Calculated properties

C₄H₈Cl₄N₃O₂P₃ in Cc by r2SCAN+rVV10 => volume 13.2 Å³/atom [experiment: volume = 13.67 Å³/atom (120 K, diffraction)]